{"formula": "CoNiInSb", "sg": "Pmma", "case": "-3% biaxial strain in the (100) plane", "xc": "PBEsol", "net magnetization [μB/atom]": 0.00}
{"formula": "Hf1 O8 Sn3", "sg": "P2", "case": "at 3 GPa", "xc": "mBJ", "effective mass of electrons [mₑ]": 0.38}
{"formula": "Cr1 S2 Sb1", "sg": "C2/m", "xc": "PBEsol", "remark": "doubtful: it relaxed to a cell whose proportions differ from the given one's by over 8%", "volume per atom [Å^3/atom]": 20.1}
{"formula": "Y2PdAg", "sg": "Fm-3m", "case": "on the lattice of Sc2PdAg", "xc": "PET-OMat-S (machine-learned potential)", "polycrystalline shear modulus in the Voigt-Reuss-Hill approximation [GPa]": 34.04, "polycrystalline Young's modulus (Hill) [GPa]": 95.28, "stiffness matrix element C11 [GPa]": 178.4, "stiffness matrix element C12 [GPa]": 147.4, "stiffness matrix element C44 [GPa]": 57.25, "Poisson's ratio from the Hill-averaged bulk and shear moduli": 0.399}
{"formula": "chalcopyrite CuAlSe₂", "case": "+0.5% uniaxial strain along [001]", "xc": "PBEsol", "volume per atom [Å^3/atom]": 21.4, "observed": "unstrained CuAlSe2 (I-42d): volume = 21.54 Å³/atom (diffraction)"}
{"formula": "Cd1 Cr2 O6 V1", "sg": "R3", "xc": "SevenNet-0 (machine-learned potential)", "bulk modulus B0 [GPa]": 170}
{"formula": "IrPb2", "sg": "Fm-3m", "xc": "LDA (VWN)", "calculated band-gap energy [eV]": 0.00}
{"formula": "La2OSeF2", "sg": "R-3m", "case": "at 12 GPa", "xc": "r2SCAN", "effective mass of electrons [mₑ]": 1.33}
{"formula": "Ga1 In1 S3", "sg": "P6₁", "case": "+1% biaxial strain in the (0001) plane", "xc": "HSE06", "εzz (z normal to the (0001) plane) [%]": -0.593}
{"formula": "TiV2C2", "sg": "Immm", "xc": "MACE-MPA-0 (machine-learned potential)", "min. optical phonon freq. at Γ (imag. as negative) [cm^-1]": 162.7}
{"formula": "As1 Ga5 In3 N7", "sg": "P3m1", "xc": "HSE12s", "calculated band-gap energy [eV]": 0.00}
{"formula": "Ag1 Cl6 Cu1", "sg": "R-3", "xc": "HSE06", "calculated band-gap energy [eV]": 0.00}
{"formula": "Ge6 Hf1 Pd6", "sg": "P6/mmm", "xc": "r2SCAN", "calculated band-gap energy [eV]": 0.00}
{"formula": "Cd2SeTe", "sg": "P3m1", "xc": "bond-order (force field)", "bulk modulus B0 [GPa]": 43}
{"formula": "Ga4Al4Sb5As3", "sg": "P3m1", "xc": "HSE06", "calculated minimum vertical band gap [eV]": 0.253}
{"formula": "TaTi2Se4Te2", "sg": "P3m1", "case": "-1% biaxial strain in the (0001) plane", "xc": "rev-vdW-DF2", "volume per atom [Å^3/atom]": 23.9}